Computed values

Ti3VSi2Ge2 (Pmmm), +0.8% biaxial strain in the (001) plane / DFT-r2SCAN / volume per atom: 15 Å³/atom
cubic Nb3Ge (No. 221) / DFT-PBEsol / volume per atom: 17 Å³/atom; vs measured: Nb3Ge (Pm-3n): volume 17.25 Å³/atom (diffraction)
trigonal Ba2SrTi3O9 (No. 164) / MACE-MPA-0 (machine-learned potential) / Hill-averaged shear modulus G_H: 105.4 GPa / VRH-averaged elastic modulus E: 262.9 GPa / C11: 321.9 GPa / C12: 104.1 GPa / C13: 94.60 GPa / C33: 328.8 GPa
monoclinic ordered W0.5Mo0.5N (No. 12) / PET-MAD-S 1.6 (machine-learned potential) / bulk modulus B: 324 GPa